{"formula": "ScGaTiO5", "sg": "Pnma, no. 62", "case": "spin-unpolarized", "xc": "r2SCAN+U", "volume [Å³ per atom]": 12}
{"formula": "Pb2Ni2O7", "sg": "Fd-3m, no. 227", "case": "spin-unpolarized", "xc": "r²SCAN", "volume [Å³ per atom]": 11}
{"formula": "NdNi2SbO6", "sg": "C2/m, no. 12", "xc": "r2SCAN+U+rVV10", "volume [Å³ per atom]": 13}
{"formula": "BaCoN", "sg": "Cmcm, no. 63", "xc": "PBEsol", "volume [Å³ per atom]": 20}
{"formula": "NiNbF8", "sg": "P-1", "xc": "r2SCAN+U+rVV10", "volume [Å³ per atom]": 13}
{"formula": "zinc silicate-III", "xc": "r²SCAN", "volume [Å³ per atom]": 12, "measured": "Zn2SiO4 (R-3): volume = 12.52 Å³/atom (diffraction)"}
{"formula": "Zr2WO7", "sg": "P21/c, no. 14", "xc": "r2SCAN+rVV10", "volume [Å³ per atom]": 12}
{"formula": "Zn3Sb2P4", "sg": "P21/c, no. 14", "xc": "r2SCAN+rVV10", "volume [Å³ per atom]": 23}
{"formula": "CrVTe4", "sg": "Pnma", "xc": "r2SCAN+rVV10", "volume [Å³ per atom]": 26}
{"formula": "Rb2CrSe2", "sg": "Immm, no. 71", "xc": "r2SCAN+rVV10", "volume [Å³ per atom]": 30}
{"formula": "Ti4O3N", "sg": "Pm-3m, no. 221", "xc": "r²SCAN", "volume [Å³ per atom]": 10}
{"formula": "Mn2Ni2GeSb", "sg": "I-42d, no. 122", "xc": "r²SCAN", "volume [Å³ per atom]": 16}